monoclinic LaLuTaNbO8 [P2]; PBE0@PBE; theoretical bandgap energy 6.23 eV
monoclinic Na2H2SbCl [Pm], at 3 GPa; HSE06@PBE; theoretical Eg^dir 1.568 eV
La2PbHfO6 [R-3]; PBE; theoretical bandgap energy 2.57 eV
Na3CaYSe4 [P-43m]; HSE06@PBE; theoretical Eg^dir 3.657 eV
HfSi2N4 [Cc], at 6 GPa; SevenNet-0+D3(BJ) (machine-learned potential); mean atomic volume 10.4 Å3/atom
orthorhombic AlTa2C3 [Cmcm]; PBEsol; mean atomic volume 10.6 Å3/atom
HgPb3STe3 [Pmm2]; LDA; mean atomic volume 30.1 Å3/atom
hexagonal KZnCO3F [P-6m2]; LDA; effective mass of electrons 0.40 m_e
trigonal KEuAu2As2 [P-3m1]; PBEsol; mean atomic volume 24.7 Å3/atom
monoclinic cobalt(II) iodide [C2/m]; r2SCAN; largest local magnetic moment (spin contribution) 2.447 Bohr magnetons
rock-salt titanium carbide [Fm-3m], at 4 GPa; LDA; density of states N(E) averaged over approximately EF ± 0.2 eV 0.145 states/eV per atom
monoclinic Fe2CoNiB2 [Cm]; SevenNet-0 (machine-learned potential); mean atomic volume 8.9 Å3/atom
cubic PdRu3 [Pm-3m]; PW91; theoretical bandgap energy 0.00 eV
rhombohedral HgIn [R-3m]; PBE; density ρ 9.653 g cm⁻³; average nearest-neighbour interatomic distance 3.119 Å; a-axis length 3.723 Å; unit-cell parameter c 13.56 Å; mean Hg-site bond distance (CN = 12) 3.421 Å; vs experimental value: a = 3.572, c = 13.168 Å (diffraction)
monoclinic InGaAl2N4 [Pm], +1.5% axial strain along [100] at fixed cross-section; PBEsol; min. optical phonon freq. at Γ (imag. as negative) 116.2 cm^-1; mean clamped-ion dielectric constant 5.733; zero-frequency electronic refractive index (directional average) 2.394
rhombohedral double perovskite Ba2BiTaO6; PBEsol; min. optical phonon freq. at Γ (imag. as negative) 16.61 cm^-1